Task: estimate the r²SCAN result for Al5In2P3As4 (space group R3m, rhombohedral).
Answer: volume 23.3 Å³/atom

Q: What does BEEF-vdW give for In3AgHf4 (space group I4/mmm, tetragonal)?
A: The volume is 21.4 Å³/atom.

Q: What does GGA-PBEsol give for Cu2AgO4 (space group Imma, orthorhombic) (biaxially strained by -1.5% in the (010) plane)?
A: The volume is 12.3 Å³/atom.

Q: What does r²SCAN give for Ru6AgPt (space group P4/mmm, tetragonal)?
A: The volume is 14.1 Å³/atom.

Q: What does SevenNet-0 (machine-learned potential) give for IrK2Cl2Br4 (space group I4/mmm, tetragonal)?
A: The volume is 31.2 Å³/atom.

Task: estimate the MACE-MPA-0 (machine-learned potential) result for FeBi2TiO6 (space group R-3, rhombohedral).
Answer: volume 13.0 Å³/atom

Task: estimate the GGA-PBEsol result for VNbHf2N4 (space group Cm, monoclinic).
Answer: volume 10.6 Å³/atom

Q: What does r²SCAN give for NbAs2 (space group C2/m, monoclinic) (biaxially strained by +2.4% in the (001) plane)?
A: The volume is 18.8 Å³/atom.
In the lab, unstrained NbAs2 (C2/m) shows a volume of 18.01 Å³/atom (295 K, diffraction).

Q: What does SCAN give for OsBe4Ge (space group F-43m, cubic)?
A: The volume is 9.5 Å³/atom.

Task: estimate the PET-OMat-S (machine-learned potential) result for Zn3Cd2MgTe6 (space group Cm, monoclinic) (biaxially strained by -1.5% in the (010) plane).
Answer: volume 32.0 Å³/atom

Q: What does BLYP give for CaMg (space group Pm-3m, cubic)?
A: The volume is 31.6 Å³/atom.

Q: What does GGA-PBEsol give for NaCs2SbF6 (space group Fm-3m, cubic)?
A: The volume is 18.6 Å³/atom.

Q: What does EAM (force field) give for Ni9PdFe2 (space group P4/mmm, tetragonal)?
A: The volume is 11.4 Å³/atom.

Q: What does HSE06+D3 give for ZrTeSe4 (space group C2/m, monoclinic)?
A: The volume is 27.1 Å³/atom.

Q: What does GGA-PBEsol give for In2Si2O7 (space group C2/m, monoclinic) (biaxially strained by -1.5% in the (010) plane)?
A: The volume is 11.9 Å³/atom.
As measured, unstrained In2Si2O7 (C2/m) has a volume of 11.89 Å³/atom (300 K, diffraction).

Task: estimate the rev-vdW-DF2 result for 1T-NbS2 (space group P-3m1, trigonal) (under uniaxial strain of +1.2% in the [1-100] direction).
Answer: volume 19.0 Å³/atom

Task: estimate the r2SCAN-L result for InAu2Zr3 (space group P4/mmm, tetragonal).
Answer: volume 20.6 Å³/atom

Q: What does GGA-PBEsol give for IrCr5 (space group P4/mmm, tetragonal) (under 8 GPa pressure)?
A: The volume is 11.4 Å³/atom.

Q: What does r²SCAN give for Co2FeAl4 (space group I4mm)?
A: The volume is 13.0 Å³/atom.

Task: estimate the GGA-PBEsol result for Cs2GeF6 (space group Fm-3m, cubic).
Answer: volume 20.0 Å³/atom
Measurements on it find a volume of 20.18 Å³/atom (diffraction).

Q: What does r²SCAN give for AgRh7 (space group Fm-3m, cubic) (biaxially strained by -2.4% in the (001) plane)?
A: The volume is 13.8 Å³/atom.

Task: estimate the AM05 result for AgHfGe2 (space group P4/nmm, tetragonal).
Answer: volume 17.4 Å³/atom

Q: What does r²SCAN give for TlLiHgTe2 (space group I-4m2)?
A: The volume is 30.4 Å³/atom.

Task: estimate the r²SCAN result for Cd6S3Se2Te (space group R3m, rhombohedral).
Answer: volume 28.2 Å³/atom